DFT results

[r2SCAN] Fe3CoRh4 (P4/mmm): energy of formation = -0.2 eV per atom
[r2SCAN+rVV10] niobium digermanide (P6222, No. 180): volume = 16 Å³ per atom
[r2SCAN] AgInGeS4 (I-4, No. 82), (112) face: surface energy = 0.5 J/m²
[HSE06] SrLaInSeS3 (Pmc21, No. 26): theoretical band gap = 2.4 eV
[HSE06] LaTaO4 (Cmc21): net moment = 0.0 μB per atom
[PBEsol] GeO2 (I4/m): shear modulus = 55 GPa, Young's modulus = 145 GPa [experiment: GeO2 (amorphous): shear modulus = 18 GPa; GeO2 (amorphous, vitreous): Young's modulus = 45 GPa (77 K)]
[r2SCAN] LiSiB (F-43m), (331) surface (remark: may be polar): surface energy = 1.8 J/m²
[r2SCAN] Li7Zr4N7 (P3m1): volume = 11 Å³ per atom
[HSEsol] GdGe26Si26Bi (R3m) (remark: the magnetic order is undecided): net moment = 0.1 μB per atom
[r2SCAN] CsTa12W14Sb4 (P4/mmm, No. 123): net moment = 0.0 μB per atom
[r2SCAN+rVV10] sodium nitrate (Pnma, No. 62): volume = 12 Å³ per atom [experiment: NaNO3 (R-3c): volume = 12.48 Å³/atom (293 K, diffraction)]
[HSE06] Sc5AsS6 (P1, No. 1): theoretical least direct gap = 1.81 eV, theoretical band gap with spin-orbit coupling = 1.25 eV
[r2SCAN] LiCuP2N4 (I-4), (112) surface (remark: may be polar): surface energy = 2.1 J/m²
[HSEsol] Cd11Zn4InPTe15 (Cm, No. 8): volume = 32 Å³ per atom
[r2SCAN+rVV10] Ba19Se21 (C2/m, No. 12): density = 4.96 g/cm³, energy above competing phases = 22 meV/atom, cohesive energy = 4.74 eV/atom
[r2SCAN] W3MoAl8 (C222, No. 21): volume = 15 Å³ per atom
[r2SCAN] BaPtGe (P213), (210) surface: adsorption energy of H by r2SCAN = -0.49 eV, adsorption energy of CH3 by r2SCAN = 0.47 eV, adsorption energy of H less that of CH3 by r2SCAN = -0.97 eV
[r2SCAN] Co2H (Pbcn): energy of formation = 0.1 eV per atom
[r2SCAN] LiNb3O6 (P63/mcm, No. 193): elongation of the equilibrium shape = 1
[r2SCAN] LaIr2Ge2 (P4/nmm, No. 129), He interstitial: change of the cell's net moment with one He atom added = 0.00 μB
[a search for hops corrected in HSE06 (with a learned potential, which alone relaxed some or all structures)] strontium copper titanate (Im-3, No. 204), ion: O, by: vacancy, directions: 3 (remark: here with no correction for the supercell's size): migration barrier for O by vacancies in all three directions, by HSE06 = 0.63 eV
[r2SCAN] LaCo3Ga4 (P4/mmm, No. 123): density = 7.51 g/cm³, energy above competing phases = 189 meV/atom, cohesive energy = 3.90 eV/atom, states at Fermi level = 0.52 per eV per atom
[r2SCAN] RbTl3Cr2V2Cl12 (Pm, No. 6), neutral missing vanadium atom, V-rich conditions: defect formation energy = 1.3 eV
[r2SCAN] Zr3SnN (Cmcm, No. 63): bulk modulus = 144 GPa
[r2SCAN+rVV10] Zn8SeS7 (P3m1, No. 156): net moment = 0.0 μB per atom
[r2SCAN] chantalite (CaAl2SiO4(OH)4): bulk modulus = 103 GPa
[r2SCAN] CsHf2B6 (Pbcm, No. 57), (100) face: surface energy = 0.1 J/m²
[r2SCAN+rVV10] Rb12K12AgO6Cl11 (C2, No. 5): energy of formation = -1.7 eV per atom
[r2SCAN] Ti6Ru6OsAl (C2/m), (201) surface: surface energy = 3.1 J/m²
[r2SCAN] AgAu2ScGa2O6 (C2/m, No. 12): net moment = 0.0 μB per atom
[r2SCAN+rVV10] BaHfSe3 (Pnma): volume = 28 Å³ per atom
[r2SCAN] CePt3 (Pm-3m, No. 221): energy of formation = -1.0 eV per atom